Calculated properties

Cd2CrAl3O8 (R-3m) (+2.25% shear strain between [11-20] and [0001]) was studied in r2SCAN, where its largest spin moment on one atom equals 2.902 μB, its energy relative to the unstrained cell equals 1.017 meV/atom and its shear stress equals 1.357 GPa.
Within PBEsol, tetragonal Cs2 F5 Mo1 (P4/mmm) is found to have a largest spin moment on one atom of 2.426 μB.
Within HSE06, rhombohedral Cl6 Ga1 Ru1 (R-3) (-3% biaxial strain in the (0001) plane) is found to have a largest spin moment on one atom of 0.796 μB, an energy relative to the unstrained cell of 8.561 meV/atom and a mean in-plane stress, positive in tension of -2.367 GPa.
Within M06-SX, MnPdSeS3 (Cm) (+0.8% uniaxial strain along [010]) is found to have a largest spin moment on one atom of 3.757 μB.
Within rev-vdW-DF2, orthorhombic Cl4 Os1 (Cmmm) (-1% biaxial strain in the (001) plane) is found to have a largest spin moment on one atom of 1.269 μB, an energy relative to the unstrained cell of 1.025 meV/atom and a mean in-plane stress, positive in tension of -0.409 GPa.
Li2MnSiSe4 (I-42m) was studied in AM05, where its largest spin moment on one atom equals 4.218 μB.
tetragonal Fe1 H4 Na2 (I4/mmm) was studied in optB86b-vdW (remark: doubtful), where its largest spin moment on one atom equals 1.132 μB.
monoclinic Ca2 Ga1 Ir1 O6 (C2/m) (+0.75% biaxial strain in the (010) plane) was studied in HSE06, where its largest spin moment on one atom equals 1.260 μB.
Within PBEsol+SOC, tetragonal Nd1 Pb2 Pd2 (I4/mmm) (remark: not the ground state) is found to have a largest spin moment on one atom of 3.202 μB.
Within r2SCAN, trigonal Br6 Cd1 Cr1 K1 (P312) is found to have a largest spin moment on one atom of 3.036 μB.
Within PBEsol, tetragonal F2 O1 Pu2 S1 (P-4m2) (P-4m2 order with 100% unlike pairs) is found to have a largest spin moment on one atom of 4.450 μB and an energy relative to the P-4m2 order with 33% unlike pairs of -120.7 meV/atom.
cubic Mn1 Pt6 Ru1 (Fm-3m) was studied in PBEsol, where its largest spin moment on one atom equals 3.912 μB.
In the lab, La2NiTiO6 (P21/c) shows an ordered moment of 2.05 μB (for Ni, 1.5 K, neutron powder diffraction). La2NiTiO6 (R-3) was studied in r2SCAN+rVV10 (remark: not the ground state), where its largest spin moment on one atom equals 1.663 μB.
rhombohedral Co1 Rh4 Si2 (R-3m) (spins up-up-down) was studied in HSE12s, where its largest spin moment on one atom equals 2.425 μB.
Within PBEsol+SOC, rhombohedral Pr1 S2 Tl1 (R-3m) is found to have a largest spin moment on one atom of 1.845 μB and a largest orbital moment on one atom, in size of 1.949 μB.
Within LDA+U, trigonal C1 N2 O2 Sm2 (P-3m1) is found to have a largest spin moment on one atom of 4.849 μB.
Within HSE06, orthorhombic O8 Ru1 Sr4 Ti1 (Cmmm) is found to have a largest spin moment on one atom of 1.509 μB.
tetragonal Mn1 Sn1 Te4 Tl2 (I-42m) (+1% biaxial strain in the (001) plane) was studied in BLYP, where its largest spin moment on one atom equals 4.492 μB.
trigonal Bi1 Cl6 Cs1 Mn1 (P312) was studied in TASK, where its largest spin moment on one atom equals 4.620 μB.
trigonal Mo1 Se6 V1 W1 (P3m1) was studied in PBEsol+SOC, where its largest spin moment on one atom equals 0.825 μB and its largest orbital moment on one atom, in size equals 0.006 μB.
rhombohedral Cd1 F6 Mo1 (R-3) (-1.6% biaxial strain in the (0001) plane) was studied in PBEsol0, where its largest spin moment on one atom equals 1.289 μB.
Within HSE06, AuNi2IO6 (R3) is found to have a largest spin moment on one atom of 1.784 μB.
As measured, Mn1 Pt1 (P4/mmm) has an ordered moment of 4.3 μB (powder, for Mn, 295 K, neutron diffraction). tetragonal Mn1 Pt1 (P4/mmm) was studied in SCAN, where its largest spin moment on one atom equals 3.862 μB.
Within PBEsol+SOC, CaMnO2 (Pmmn) (at 2 GPa) is found to have a largest spin moment on one atom of 4.425 μB and a largest orbital moment on one atom, in size of 0.001 μB.
Within HSE06, CaBi3Fe3TiO12 (R3) is found to have a largest spin moment on one atom of 4.146 μB.
Within LDA, monoclinic Fe1 Ga1 I6 (Cm) is found to have a largest spin moment on one atom of 3.396 μB and a hole mass (harmonic mean over directions) of 1.409 m_e.
NiAgF4 (C2/m) (on the lattice of PdAgF4) was studied in HSE06, where its largest spin moment on one atom equals 0.979 μB.
Within HSE06+D3(BJ), trigonal S2 Se4 V2 W1 (P3m1) (spins ferromagnetic) is found to have a largest spin moment on one atom of 1.253 μB.
In the lab, unstrained Ni2SiO4 (Pnma) shows an ordered moment of 2.03 μB (for Ni, 2 K, neutron powder diffraction). Within PBEsol, γ-Ni₂SiO₄ (-0.5% uniaxial strain along [111]) is found to have a largest spin moment on one atom of 1.552 μB, an energy relative to the unstrained cell of 0.189 meV/atom and a uniaxial stress, positive in tension of -1.119 GPa.
Ba2UCoO6 (Fm-3m) was studied in PBEsol+U, where its largest spin moment on one atom equals 2.420 μB.
monoclinic Rb1 Se2 Ti1 (C2/c) was studied in Hartree-Fock, where its largest spin moment on one atom equals 1.123 μB.
trigonal Ba1 Mn1 O6 Os1 (P312) (spins parallel) was studied in AM05, where its largest spin moment on one atom equals 2.363 μB.